Computed values

When HfCo6Ge6 [P6/mmm] is calculated with GGA-PBEsol, the volume is 13 Å³ per atom.
When Ti4VN4 [I4/m] is calculated with GGA-PBEsol, the volume is 10 Å³ per atom.
When Cu2GeS3 [Imm2] is calculated with HSE (remark: doubtful), the theoretical band gap is 0.6 eV. Measurements on Cu2GeS3 (Cc) find a band gap of 1.59 eV (exciton photoluminescence).
When B-Ta2O5 is calculated with r²SCAN, the hole mass (harmonic mean over directions) is 3.907 m_e.
When SrRuO3 [P63mc] (at 20 GPa) is calculated with HSE, the volume is 11 Å³ per atom. In experiments on SrRuO3 (Pnma) at ambient pressure, the volume is 12.08 Å³/atom (diffraction).
When ZnAu2Ga [P6_3/mmc] (at a pressure of 2.5 GPa) is calculated with r²SCAN, the lattice constant a is 4.297 Å, the lattice constant c is 8.545 Å, the density is 12.86 g/cm³, the mean distance to the nearest neighbour is 2.659 Å, the shortest distance from Ga to its first shell of neighbours is 2.604 Å and the longest distance from Ga to its first shell of neighbours is 2.604 Å.
We ran HSE on Ru3Ga2B2 [Cmmm] (+3.6% uniaxial strain along [001]) and found that its volume is 11 Å³ per atom.
When Au3Hg2In3Se8 [P-4] is calculated with GGA-PBEsol (remark: without LO-TO splitting), the highest zone-center phonon is 203 cm⁻¹.
We ran r²SCAN on MgPdGa [I4mm] and found that its lowest optical phonon at the zone centre (negative if imaginary) is 141.0 cm⁻¹.
When Au8In3Sn [R3m] is calculated with r²SCAN+SOC, the volume is 20 Å³ per atom.
We ran HLE16 on MoS2 [P-6m2] and found that its median energy of the optical transitions is 3.662 eV.
When Sc5PdAl4 [P4/mmm] is calculated with GGA-PBEsol, the elastic constant C44 is 75.24 GPa and the Poisson's ratio (Hill average) is 0.303.
We ran HSE on La3LuSc2O9 [P3m1] (-1% biaxial strain in the (0001) plane) and found that its theoretical band gap is 4.5 eV.
We ran HSE on Cs2SiS3 [C2/m] (+3% uniaxial strain along [100], other dimensions held) and found that its theoretical band gap is 4.0 eV.
When TiMo6 [Fmmm] is calculated with EAM (force field), the shear modulus (Hill average) is 105.3 GPa, the Young's modulus (Hill average) is 274.1 GPa, the Poisson's ratio (Hill average) is 0.301, the longitudinal speed of sound in a polycrystal is 6.301 km/s, the transverse speed of sound in a polycrystal is 3.361 km/s and the elastic Debye temperature is 444.9 K.
We ran GGA-PBEsol on CsRbCdNiF6 [F-43m] (spins alternating (001) planes) and found that its magnetic moment is 0.0 μB per atom.